When HfWC2 (R-3m) is calculated with GGA-PBE, the formation enthalpy is -0.50 eV atom⁻¹. We ran SevenNet-0+D3(BJ) (machine-learned potential) on Sb2OSe2 (P4/nmm, No. 129) and found that its cell volume per atom is 22.0 Å³ per atom. When Ba2TiZrO6 (P4/mmm) (on the lattice of Pb2TiZrO6) is calculated with r²SCAN, the calculated bandgap energy is 2.80 eV. Measurements on unstrained Ba2TiZrO6 (alloy, Pm-3m) find a band gap of 3.3 eV (diffuse reflectance). When B2 RbCl (under biaxial strain of +1% in the (111) plane) is calculated with GGA-PBE, the cell parameter a is 4.013 angstrom, the ρ_calc is 3.107 g cm⁻³, the average nearest-neighbor distance is 3.429 angstrom, the minimum distance from Cl to its nearest neighbors is 3.429 angstrom, the longest Cl–X distance (X = first-shell neighbor) is 3.491 angstrom and the strain along the (111) plane normal is -1.023 %. In experiments on unstrained RbCl (cubic, Fm-3m), the density is 2.76 g/cm³ (298 K). When CuAu-I ordered Ga0.5In0.5As (external pressure of 1.5 GPa) is calculated with GGA-PBEsol, the calculated bandgap energy is 0.00 eV. In experiments on Ga0.5In0.5As (alloy), the band gap is 0.8 eV (polycrystal, 100 K, direct, n = 5e16 to 2.5e18 cm-3, photoconductivity). We ran GGA-PBE on ordered GeS0.2Te0.8 (I4/mmm, No. 139) and found that its cell volume per atom is 25.9 Å³ per atom. We ran PBE+U on Gd2Au2Al6Si3 (I4mm, No. 107) and found that its formation enthalpy is -0.42 eV atom⁻¹. We ran B3LYP on CdPbTe2 (R3m, No. 160) and found that its calculated smallest valence-to-conduction band gap at the same k-point is 2.399 eV. We ran PET-OMAD-S (machine-learned potential) on Ba2SrTi3O9 (P4mm, No. 99) (under biaxial strain of -1.2% in the (001) plane) and found that its energy difference ΔE with respect to the unstrained lattice is 3.189 meV per atom and its avg. in-plane stress (+ = tension) is -3.454 GPa. When BaCrOF4 (Fdd2, No. 43) is calculated with PBE+U, the formation enthalpy is -3.19 eV atom⁻¹. When Co3O4 (Fd-3m, No. 227) (+1.8% shear, axes [001] and [110]) is calculated with GGA-PBE, the average nearest-neighbor distance is 1.927 angstrom, the minimum distance from Co to its nearest neighbors is 1.924 angstrom and the longest Co–X distance (X = first-shell neighbor) is 1.936 angstrom. We ran r²SCAN on Nb3WO8 (C2/m, No. 12) (biaxially strained by -2.25% in the (001) plane, cell otherwise fixed) and found that its density of states N(E) averaged over approximately E_F ± 0.4 eV is 0.397 states/eV per atom, its energy difference ΔE with respect to the unstrained lattice is 20.75 meV per atom and its avg. in-plane stress (+ = tension) is -12.43 GPa. We ran GGA-PBEsol on ScNiSb (F-43m) (on the lattice of HoNiSb) and found that its average nearest-neighbor distance is 2.713 angstrom and its average distance from the Sc site to its 4 nearest neighbors is 2.713 angstrom. When a 2D form of MoTe2 is calculated with MS2, the E_vac − E_VBM is 5.01 eV. When CuPt-ordered GaP0.5As0.5 (under biaxial strain of +2.25% in the (0001) plane) is calculated with GLLB-SC, the average electron effective mass is 0.07 m0. When TiMoTe4 (P-6m2, No. 187) (+2% [1-100] uniaxial strain, lateral dimensions fixed) is calculated with DFT-LDA, the density of states N(E) averaged over approximately E_F ± 0.2 eV is 0.332 states/eV per atom. When Cr3PtSeTe3 (P3m1, No. 156) is calculated with revTPSS, the calculated bandgap energy is 0.00 eV. When a 2D form of AgCrP2Se6 (uniaxial strain ε_yy = +2.4%, y in-plane and ⊥ shortest lattice vector) is calculated with GGA-PBEsol, the highest spin moment of any atom is 2.683 Bohr magnetons, the energy difference ΔE with respect to the unstrained lattice is 2.716 meV per atom and the in-plane uniaxial stress (+ tensile, − compressive) is 1.104 N/m. When Sc2TaVO8 (I-4, No. 82) is calculated with r²SCAN, the average electron effective mass is 3.42 m0. We ran GGA-PBEsol on EuO (R3m, No. 160) (remark: not the ground state) and found that its calculated bandgap energy is 0.20 eV. In the lab, EuO (Fm-3m) shows an optical gap of 1.17 eV (single crystal, just above the Curie temperature, 4f to 5d t2g edge, optical absorption edge). We ran WC on LiBeAs (P4/nmm, No. 129) and found that its polycrystalline shear modulus in the Voigt-Reuss-Hill approximation is 38.95 GPa, its aggregate Young's modulus Y (VRH) is 96.88 GPa, its C11 is 170.6 GPa, its C12 is 5.43 GPa and its C13 is 26.06 GPa. When ordered NaMnAs0.5P0.5 (P4mm, No. 99) is calculated with GGA-PBEsol (remark: not the ground state), the calculated bandgap energy is 0.00 eV. We ran r²SCAN+D3(BJ) on ordered SnSe1.5Te0.5 (P3m1, No. 156) and found that its formation enthalpy is -0.13 eV atom⁻¹. We ran SevenNet-0 (machine-learned potential) on ScPb2NbO6 (Pmm2, No. 25) (+4.5% shear, axes [010] and [001]) (remark: doubtful: the cells may differ in a second way, such as a distortion that only some of them made, so their differences needn't come from the stated change) and found that its energy difference ΔE with respect to the unstrained lattice is 3.653 meV per atom and its shear component of the stress tensor is 1.823 GPa.